Calculated properties

| compound | symmetry | system | theory | volume [Å³/atom] | experimental value |
|---|---|---|---|---|---|
| Mn2Fe2PdNi11 | Amm2 | +2% biaxial strain in the (100) plane | PBEsol | 11 | - |
| manganese iron silicide (MnFe₂Si) | R-3m | biaxial ε∥ = +1.5%, (11-20) plane | MACE-MPA-0 (machine-learned potential) | 11 | unstrained MnFe2Si (Fm-3m): volume 10.92 Å³/atom (diffraction) |
| PdNiAgIn₂ intermetallic | P3m1 | biaxial ε∥ = -0.75%, (0001) plane | MACE-MPA-0 (machine-learned potential) | 19 | - |
| TaVN2 | P3m1 | - | PBE | 12 | - |